crystal  space group  system  theory  remark  result  lab value
ordered Sn$_{0.75}$Si$_{0.25}$O$_2$  P3m1  -  r2SCAN  doubtful: it includes the strain energy of another functional's geometry  energy of formation -1.74 eV/atom  -
ScNbO4  P-4m2  -  PW91  -  hole mass (harmonic mean over directions) 1.278 m_e  -
PtNi$_4$Si$_3$  R3  at the lattice parameters of Ni$_4$GeSi$_3$  r2SCAN  -  calculated band gap 0.00 eV  -
Mn$_2$Sb  P4/nmm  -  PBEsol  not the ground state  net moment 1.65 μB/atom  saturation moment per atom 0.624 μB (Cu2Sb (C38) type, extrapolated to 0 K, magnetization)
PdCo$_3$Si$_4$  R3  -  PBE  -  density of states within about 0.2 eV of the Fermi level 0.431 states/eV per atom  -
B2 CoAl  Pm-3m  -  revPBE  -  volume 11.8 Å³/atom  -
Al$_3$In$_2$P$_2$As$_3$  R3m  -1.5% (11$\bar{2}$0) biaxial strain  PBEsol  -  lattice constant c 49.12 Å; density 4.238 g/cm³; mean distance to the nearest neighbour 2.418 Å; shortest distance from Al to its first shell of neighbours 2.337 Å; longest distance from Al to its first shell of neighbours 2.472 Å; strain normal to the (11-20) plane 1.090 %  -
InAlO3  R-3  -  PBEsol  -  volume 10.6 Å³/atom  -
Sn$_2$ZnHgO$_6$  R3  -  optB88-vdW  -  mean electron mass 0.12 m_e  -
Na2MnCl4  Pbam  -3% uniaxial strain along [001]  SevenNet-l3i5 (machine-learned potential)  -  volume 22.9 Å³/atom  unstrained Na2MnCl4 (Pbam): volume 22.66 Å³/atom (diffraction)
TiO2  P42/nmc  -  LDA  -  lowest optical phonon at the zone centre (negative if imaginary) -118.0 cm⁻¹; mean electronic relative permittivity 8.228; long-wavelength refractive index (mean over directions) 2.869; birefringence (extraordinary less ordinary index) -0.438  TiO2 (phase not stated): refractive index 2.7, size of the birefringence 0.287 (single crystal); TiO2 (rutile, P42/mnm): electronic permittivity 7.33 (low temperature)
VTi$_3$C$_2$N$_2$  Cm  -  r²SCAN+rVV10  doubtful: it includes the strain energy of another functional's geometry  energy of formation -1.43 eV/atom  -
GeZrO$_3$  Amm2  -  PBEsol  -  mean electron mass 0.54 m_e  -
In$_5$CdLi$_6$  P3m1  -2.4% (0001) biaxial strain  PBEsol  doubtful  density of states within about 0.4 eV of the Fermi level 0.135 states/eV per atom  -
ordered HgS$_{0.5}$Se$_{0.5}$  Cm  -  r2SCAN  -  density 7.618 g/cm³; mean distance to the nearest neighbour 2.601 Å; lattice constant a 15.86 Å; lattice constant b 4.288 Å; lattice constant c 10.22 Å; β of the conventional cell 105.5 °  -
α-Ti  P6$_3$/mmc  -0.8% (0001) biaxial strain  SevenNet-0 (machine-learned potential)  without LO-TO splitting  top optical phonon 87 cm-1  -
TiTa2Nb2N5  C2/m  -0.5% biaxial strain in the (001) plane  SevenNet-l3i5 (machine-learned potential)  -  volume 10.6 Å³/atom  -
ZrHf$_2$S$_6$  P$\bar{3}$m1  -  r²SCAN+D3(BJ)  without LO-TO splitting  top optical phonon 355 cm-1  -
SnCa$_6$GeO$_2$  P4/mmm  -  PBE+D3(BJ)  -  volume 21.1 Å³/atom  -
rock salt PbTe  -  -  optB88-vdW  -  volume 35.2 Å³/atom  volume 29.18 Å³/atom (diffraction)
ScLa$_5$O$_9$  P3m1  -  PBEsol  -  mean electron mass 1.38 m_e  -
Pt$_4$MoTaSi$_6$  Pm  -  MACE-MPA-0 (machine-learned potential)  without LO-TO splitting  top optical phonon 355 cm-1  -
ZrW2Mo  P2/m  +1.5% shear strain between [001] and [010]  EAM (force field)  -  energy relative to the unstrained cell 1.313 meV/atom; shear stress 1.650 GPa  -
BiCr$_2$Ca$_5$O$_{10}$  I4/mmm  -  r2SCAN  -  net moment 0.00 μB/atom  -
LaPt3Ga2  P6/mmm  -  r²SCAN+rVV10  -  volume 18.2 Å³/atom  -
Ti3Sn  Pm-3m  -  MS2  -  density of states within about 0.2 eV of the Fermi level 1.262 states/eV per atom; mean Fermi velocity 1.913 10⁵ m/s  -
FeHfF7  P21/m  -  r2SCAN  -  largest spin moment on one atom 4.280 μB  -
AlB$_7$N$_8$  Cm  +1% (001) biaxial strain  PBE  -  energy relative to the unstrained cell 3.182 meV/atom; mean in-plane stress, positive in tension 8.117 GPa  -
AlGa$_5$N$_6$  P3m1  +1.2% (0001) biaxial strain  MACE-MPA-0 (machine-learned potential)  -  volume 11.7 Å³/atom  -
Ti2S3Te  P3m1  -  PBE+D3(BJ)  -  volume 20.0 Å³/atom  -
elpasolite YNaCs$_2$Br$_6$  Fm$\bar{3}$m  -  r²SCAN+SOC  without LO-TO splitting  top optical phonon 199 cm-1  -
ZrNbGe$_2$O$_8$  P$\bar{4}$m2  P = 3 GPa  PBEsol  doubtful  density of states within about 0.4 eV of the Fermi level 0.175 states/eV per atom  -